Simulation summary

Task: estimate the r2SCAN result for La2Y2O4TeSe (space group Amm2, orthorhombic) (under biaxial strain of -1% in the (001) plane).
Answer: a 5.565 Å, cell parameter along the b axis 5.566 Å, unit-cell parameter c 12.76 Å, density 6.102 g/cm³, mean nearest-neighbour (NN) spacing 2.495 Å and minimum first-shell distance around Y 2.236 Å

Task: estimate the r2SCAN result for ZrVGe (space group I4/mmm, tetragonal).
Answer: a 3.735 Å, unit-cell parameter c 14.52 Å, density 7.043 g/cm³, mean nearest-neighbour (NN) spacing 2.659 Å and mean separation ⟨d⟩ between vanadium and its 8 closest neighbors 2.631 Å
Experiment gives it a = 3.754, c = 14.488 Å (powder X-ray diffraction).